Calculated properties

* Au5Zn4Sn [P4/mmm]: PET-OMat-S (machine-learned potential) elastic stiffness c11 98.78 GPa, elastic stiffness c12 92.79 GPa, elastic stiffness c13 91.94 GPa, elastic stiffness c33 96.97 GPa, elastic stiffness c44 -2.83 GPa
* cadmium chloride CdCl2, 2D slab: HSE06@PBE CBM depth below vacuum 3.66 eV
* stannite-type Cu2HgSnTe4, (100)-plane biaxial strain: -1.5%: optPBE-vdW atomic volume 31.4 Å3/atom
* Co4CN [Fdd2]: GGA-PBEsol ΔH_f -0.05 eV/atom
* Hf2Sn2S5Se3 [P3m1]: r²SCAN+D3(BJ) ΔH_f -1.13 eV/atom
* La4SiGe3 [Cm]: HSE06 hybrid DFT density of states N(E) averaged over approximately E_F ± 0.2 eV 0.630 states/eV per atom
* Rh-Co-Ag compound RhCo3Ag2 [Amm2]: PET-OMat-S (machine-learned potential) lowest zone-center optical phonon frequency (negative if imaginary) 96.63 cm^-1
* Ir-Sn compound IrSn2 [Fm-3m]: DFT-LDA atomic volume 21.0 Å3/atom; vs experiment: volume 21.22 Å³/atom (diffraction)
* AgSO4 [I-4]: AM05 atomic volume 13.9 Å3/atom
* Ni-Pd-Co compound NiPd2Co [I4/mmm]: PET-OMat-S (machine-learned potential) B_0 159 GPa
* Ti-Co-Cu-Al compound Ti4CoCu8Al3 [P4/mmm], at p = 12 GPa: r²SCAN+rVV10 calculated E_gap 0.00 eV
* ZrSiS4 [I41/amd], at 4 GPa: GGA-PBEsol atomic volume 19.9 Å3/atom
* In-Au-Sn compound In2Au2Sn3 [I4/mmm], under uniaxial strain of +1.5% in the [010] direction: GGA-PBEsol density of states N(E) averaged over approximately E_F ± 0.2 eV 0.420 states/eV per atom
* manganese titanium fluoride MnTiF6 [P-1]: r2SCAN meta-GGA G_H 22.21 GPa, VRH Young's modulus 43.97 GPa, largest local magnetic moment (spin contribution) 4.392 μB, Poisson's ratio ν_H in the Hill approximation -0.010, aggregate compressional wave velocity V_P 3.673 km/s, shear sound speed (polycrystalline) 2.610 km/s
* Ca3MgZn2N2P2 [Pm]: GGA-PBEsol average electron effective mass 0.70 mₑ
* SrCu4Ge3 [P4/mmm]: HSE06 hybrid DFT density of states N(E) averaged over approximately E_F ± 0.2 eV 0.305 states/eV per atom
* alpha-PbO2-type SnO2 [Pbcn]: LAK onset energy of strong light absorption (abs. coeff. 10/μm) 4.533 eV, reflectance at 589 nm 10.61 %, index of refraction at 589 nm 1.966, k (589 nm) 0.000, index of refraction at 193 nm 2.169, k (193 nm) 0.437; vs experiment: SnO2 (P42/mnm): refractive index 1.997 (at 589 nm)
* wadsleyite-type Zn2SiO4, (001)-plane biaxial strain: +1.5%: HSE06 hybrid DFT calculated E_gap 4.10 eV; vs experiment: unstrained Zn2SiO4 (willemite, R-3): band gap 5.4 eV
* iron molybdenum fluoride FeMoF6 [R-3], lattice parameters set to CuMoF6 values: GGA-PBEsol net spin moment 0.82 Bohr magnetons per atom
* palladium tantalum fluoride PdTaF6 [C2/m]: rev-vdW-DF2 atomic volume 15.2 Å3/atom
* BiSF [P3m1]: PET-MAD-S 1.6+D3(BJ) (machine-learned potential) G_H 19.37 GPa, VRH Young's modulus 50.20 GPa, energy relative to the Pnma phase 75.02 meV/atom, Poisson's ratio ν_H in the Hill approximation 0.296
* cadmium strontium rhodium oxide CdSr2RhO5 [Immm]: OFR2 density of states N(E) averaged over approximately E_F ± 0.2 eV 0.306 states/eV per atom
* Sn2Ge2SeTe3 [Cm]: GGA-PBEsol calculated smallest direct gap 0.369 eV
* potassium lithium lanthanum iodide KLi2LaI6 [R3]: HSE06 hybrid DFT calculated E_gap 4.44 eV